Calculated properties

| compound | symmetry | system | theory | remark | volume [Å³/atom] | experiment |
|---|---|---|---|---|---|---|
| Sr2TiSnO6 | I4/m | - | rigid-ion Morse (force field) | doubtful | 13 | - |
| WMoS4 | P-6m2 | -2% biaxial strain in the (0001) plane | GFN1-xTB (tight binding) | doubtful: it relaxed to a cell whose proportions differ from the given one's by over 8% | 17 | - |
| γ-molybdenum monocarbide | - | - | DFT-r2SCAN | - | 10 | - |
| B$_{2}$NP | P3m1, trigonal | - | rev-vdW-DF2 | - | 11 | - |
| Ga$_{2}$PAs | P$\bar{4}$m2, tetragonal | - | DFT (LDA) | - | 21 | - |
| Ag$_{6}$Al$_{5}$InO$_{12}$ | P$\bar{3}$1m, trigonal | - | MACE-MPA-0 (machine-learned potential) | - | 12 | - |
| InAl$_{3}$P$_{4}$ | Amm2, orthorhombic | - | DFT-PBE | - | 22 | - |
| cubic germanium(II) sulfide | Fm$\bar{3}$m, cubic | under 2 GPa pressure | DFT-PBEsol | - | 18 | GeS (Pnma) at ambient pressure: volume 20.48 Å³/atom (diffraction) |
| Sr$_{2}$BiNbO$_{6}$ | Pmm2, orthorhombic | - | rVV10 | - | 17 | - |
| GaAl$_{3}$N$_{4}$ | P3m1, trigonal | under uniaxial strain of -0.8% in the [0001] direction | WC | - | 11 | - |
| AlCNa<sub>3</sub>Se | Ima2 | - | SevenNet-0+D3(BJ) (machine-learned potential) | - | 18 | - |
| CuO | P42/mmc | +1.6% biaxial strain in the (001) plane | DFT-PBE | - | 12 | unstrained CuO (C2/c): volume 10.13 Å³/atom (diffraction) |
| Ca$_{3}$AsTaO$_{7}$ | I4mm, tetragonal | - | PBE+D3(BJ) | - | 14 | - |
| CdHgSSe | P3m1 | - | MACE-MPA-0 (machine-learned potential) | - | 29 | - |
| MgZnSe2 | P-4m2 | - | DFT-PBEsol | - | 24 | - |
| Ge3Si | P-6m2 | - | DFT-PBEsol | - | 22 | - |
| AuAlH4 | Cmmm | - | PBE+D3(BJ) | - | 10 | - |
| Cd$_{2}$I$_{3}$Cl | R$\bar{3}$m, rhombohedral | +1.6% biaxial strain parallel to (0001) | vdW-DF-cx | - | 34 | - |
| omega-phase titanium | - | +1.6% biaxial strain parallel to (11$\bar{2}$0) | DFT (LDA) | - | 16 | unstrained Ti (P63/mmc): volume 17.66 Å³/atom (diffraction) |
| lead metastannate (PbSnO$_{3}$) | R3c, rhombohedral | - | SevenNet-l3i5 (machine-learned potential) | - | 14 | PbSnO3 (Fd-3m): volume 15.39 Å³/atom (diffraction) |
| SiGe$_{7}$ | Pmm2, orthorhombic | +1% biaxial strain parallel to (001) | DFT-PBE | - | 24 | - |
| GaIn$_{3}$N$_{4}$ | P3m1, trigonal | - | PET-MAD-S 1.6 (machine-learned potential) | - | 15 | - |
| HfZr2O6 | Immm | at 12 GPa | DFT-PBEsol | - | 10 | - |
| titanium monosilicide (TiSi) | Cmmm, orthorhombic | - | DFT-PBE | - | 15 | - |
| tetragonal Al<sub>2</sub>Au<sub>2</sub>Pr | P4/nmm | +1.5% (110) biaxial strain | SevenNet-l3i5 (machine-learned potential) | - | 21 | - |
| chromium(III) nitride (CrN) | P6$_{3}$mc, hexagonal | - | DFT-PBEsol | - | 8 | CrN (Fm-3m): volume 8.92 Å³/atom (diffraction) |
| Mg2Zn2S3Se | P3m1 | - | DFT-PBE | - | 23 | - |
| CuPt$_{7}$ | Fm$\bar{3}$m, cubic | - | DFT-PBEsol | - | 15 | volume 14.77 Å³/atom (diffraction) |
| Pb$_{2}$SnTiO$_{6}$ | P4mm, tetragonal | under uniaxial strain of -1% in the [100] direction | PET-OMAD-S (machine-learned potential) | - | 13 | - |
| barium vanadium trisulfide (BaVS$_{3}$) | P6$_{3}$/mmc, hexagonal | - | PET-OMat-S (machine-learned potential) | - | 22 | volume 21.97 Å³/atom (diffraction) |
| Zr5FeAs3 | P63/mcm | - | DFT-PBE | - | 18 | - |
| delafossite copper scandium oxide | R$\bar{3}$m, rhombohedral | - | AM05 | - | 13 | volume 12.75 Å³/atom (diffraction) |